Calculated properties

CaMgPd6 (#123) by DFT (PBEsol) -> phonon-limited resistivity at 300 K 14.6 μΩ cm
TiPd2Zn (#139) by hybrid DFT (HSE06) -> computed band gap 0.00 eV
HgZn2CdSSe3 (Cm), +1.5% biaxial strain in the (001) plane by r2SCANh -> computed band gap 1.32 eV
InGaV2O8 (#12) by DFT (PBEsol) (remark: doubtful) -> hole mass (harmonic mean over directions) 1.873 m_e
NaFeS2 (#12) by DFT (PBEsol) (remark: not the ground state; doubtful) -> bulk modulus 35 GPa
MgNb2Ni3 (#123), ε_biax = -1.6% in the (001) plane by r2SCAN+rVV10 -> density of states within about 0.2 eV of the Fermi level 0.628 states/eV per atom
InAl6P7 (#44), at the lattice parameters of InGa6P7 by DFT (r2SCAN) -> computed band gap 1.65 eV
W5Ti3 (#115) by DFT (r2SCAN) -> phonon-limited resistivity at 300 K 102.1 μΩ cm
K2RbNbO4 (#82) by DFT (PBEsol) -> mean electron effective mass 0.61 m_e
MoTe2 (P-6m2) by rVV10 -> volume 27.3 Å³/atom; vs experiment: MoTe2 (P63/mmc): volume = 24.96 Å³/atom (diffraction)
PtCoO2 (#166), ε_biax = -1.5% in the (10-10) plane by DFT (r2SCAN) -> strain normal to the (10-10) plane 1.203 %
ordered Ta0.5Nb0.5Mo3 (#123), ε_biax = +2% in the (100) plane by hybrid DFT (HSE06) (remark: without LO-TO splitting) -> highest zone-center phonon frequency 260 cm-1
zinc cyanamide (#119) by DFT (r2SCAN) -> mean electron effective mass 0.64 m_e
Mo3Ni (#223), at the lattice parameters of Ta3Ni by DFT (PBEsol) -> density of states within about 0.2 eV of the Fermi level 1.323 states/eV per atom, largest spin moment on one atom 0.000 μB
Pb2Ge2STe3 (#160), +3.6% equibiaxial strain in (0001), other strain components zero by DFT (PBEsol) -> energy relative to the unstrained cell 22.61 meV/atom, mean in-plane stress, positive in tension 3.337 GPa
Cu6Ga2N (Fm-3m) by HSE12s -> computed band gap 0.00 eV
In3Al2AsSb4 (#160), under an applied pressure of 1 GPa by DFT (PBEsol) -> volume 30.4 Å³/atom
Sc2YN3 (#11) by PET-OMAD-S (machine-learned potential) (remark: without LO-TO splitting) -> highest zone-center phonon frequency 632 cm-1
Ga2AlP2As (#44) by DFT (r2SCAN) -> formation energy -0.56 eV/atom
Ga2Sb (P63/mmc), +2.4% uniaxial strain along [0001], other dimensions held by MVS -> density of states within about 0.2 eV of the Fermi level 0.347 states/eV per atom
Rb2Ag2SeTe (#187), ε_biax = -3% in the (10-10) plane by PET-MAD-S 1.6 (machine-learned potential) (remark: without LO-TO splitting) -> highest zone-center phonon frequency 165 cm-1
ScTa2Zn6 (#191) by PET-OMat-S (machine-learned potential) -> formation energy -0.08 eV/atom
Cs4Mg2Pb2As3P (#42), at the lattice parameters of Cs4Mg2Cd2As3P by DFT (PBEsol) -> density of states within about 0.4 eV of the Fermi level 0.261 states/eV per atom
cadmium telluride, uniaxial [110] strain of +1.6% by DFT (LDA) -> volume 33.3 Å³/atom; vs experiment: unstrained CdTe (F-43m): volume = 34.01 Å³/atom (diffraction)
Cu5Sn (#10) by DFT (PBEsol) (remark: doubtful: it relaxed to a cell whose proportions differ from the given one's by over 8%) -> volume 13.0 Å³/atom
AuGaS2 (#122) by DFT (r2SCAN) -> lowest optical phonon at the zone centre (negative if imaginary) -48.26 cm⁻¹
TiAl5 (#167) by DFT (r2SCAN) -> density of states within about 0.4 eV of the Fermi level 0.571 states/eV per atom
ZrHf2S2Se4 (#5) by BEEF-vdW -> hole mass (harmonic mean over directions) 0.332 m_e
MgPd2Al (#225) by DFT (r2SCAN) -> formation energy -0.84 eV/atom
NiAuAl2 (#156) by DFT (PBEsol) -> resistivity times mean free path, ρλ (mean over directions) 9.666 10⁻¹⁶ Ω m², resistivity times mean free path, ρλ (in the basal plane) 9.927 10⁻¹⁶ Ω m², resistivity times mean free path, ρλ (along c) 9.183 10⁻¹⁶ Ω m², Poisson's ratio (Hill average) 0.374, longitudinal speed of sound in a polycrystal 4.466 km/s, transverse speed of sound in a polycrystal 2.003 km/s
CsCdSb (#194) by LC-ωPBE -> computed band gap 4.86 eV
BaAlAgGe2 (#119) by DFT (r2SCAN) -> formation energy -0.38 eV/atom